First-principles data

1. MgSnN2 [I-42d]: DFT (PBEsol) hole effective mass (harmonic mean over directions) 0.346 m0, Voigt–Reuss–Hill shear modulus 59.25 GPa, VRH-averaged elastic modulus E 154.1 GPa, elastic modulus C11 167.0 GPa, elastic modulus C12 103.8 GPa
2. PtInSn [P4/mmm, #123]: DFT (r2SCAN) computed energy gap 0.00 eV
3. ZrWN₂ [P6̄, #174], under biaxial strain of -3% in the (0001) plane: DFT (PBEsol) computed energy gap 0.00 eV
4. Ta6SnGe [Pm-3]: PET-OMat-S (machine-learned potential) minimum optical phonon frequency ω_min at the Γ point (imaginary modes negative) 66.94 1/cm
5. InBiCr₂O₆ [R3, #146]: rVV10+U m_e* 1.98 m0
6. GaSb [I-4m2], -2.25% uniaxial strain along [110]: LAK atomic volume 25.0 Å3/atom
7. InGaPAs [P3m1, #156], under biaxial strain of -0.8% in the (0001) plane: HSE03 computed E_g (direct) 0.528 eV
8. 1T-tin(IV) selenide, at 6 GPa: PBE+D3(BJ) atomic volume 22.5 Å3/atom; vs expt.: SnSe2 (P-3m1) at ambient pressure: volume = 25.73 Å³/atom (diffraction)
9. GaAlO3 [Cm], +2% biaxial strain in the (001) plane: PBE+D3(BJ) (remark: doubtful) hole effective mass (harmonic mean over directions) 4.625 m0
10. Sn4SSe3 [Pm]: GW (G0W0 from PBE) computed E_g (direct) 1.236 eV; vs expt.: Sn4SSe3 (alloy, Pnma): band gap = 0.99 eV (77 K)
11. tungsten(IV) selenide (WSe₂), isolated sheet: DFT (r2SCAN) ionization energy 5.33 eV
12. ordered LiCl₀.₇₅Br₀.₂₅ [C2/m, #12]: DFT (PBE) m_e* 0.45 m0
13. CrNbSe₄, isolated sheet, biaxial in-plane strain ε = -1.2%: hybrid DFT (HSE06) (remark: doubtful: the run may have ended in a false, metastable or unconverged electronic or spin state) highest spin moment of any atom 2.979 μB
14. Cs₂RbMnO₃ [P2₁2₁2₁, #19]: PBE+U length of lattice vector a 8.530 Å, cell length b 8.822 Å, cell length c 9.982 Å
15. zinc germanium dinitride (ZnGeN₂) [P6̄m2, #187]: PET-OMAD-S (machine-learned potential) incompressibility 170 GPa
16. InAlO₃ [Pm3̄m, #221]: DFT (r2SCAN) D(E) averaged from about 0.2 eV below to about 0.2 eV above E_F 0.183 states/eV per atom
17. Co₆Cd₄B [P6₃/mmc, #194]: DFT (PBE) E_f 0.17 eV atom⁻¹
18. Fe₆SnGe₂Si₃ [P3m1, #156], +1.2% axial strain in the [0001] direction: DFT (PBEsol) average Poisson strain -0.282 %
19. YBi2 [Cmcm]: DFT (r2SCAN) atomic volume 29.8 Å3/atom
20. NiCuAl2 [Cmmm]: DFT (PBE) computed energy gap 0.00 eV
21. SBr [Aea2, #41]: PET-OMAD-S+D3(BJ) (machine-learned potential) atomic volume 24.8 Å3/atom; vs expt.: volume = 30.02 Å³/atom (diffraction)
22. In₂AlP₃ [P3m1, #156]: DFT (PBE) elastic modulus C33 130.8 GPa, elastic modulus C44 31.02 GPa, polycrystalline Poisson's ratio ν (Hill average) 0.273, empirical-model Hv 5.341 GPa, longitudinal wave speed c_L in a polycrystal 5.357 km/s, transverse wave speed c_T in a polycrystalline solid 2.991 km/s
23. InCuSc₂O₄ [P6̄m2, #187]: DFT (r2SCAN) (remark: without LO-TO splitting) highest optical phonon frequency at Γ 718 1/cm
24. PbZrO₂Se [P4/mmm, #123], at 2.5 GPa: DFT (PBE) computed E_g (direct) 0.997 eV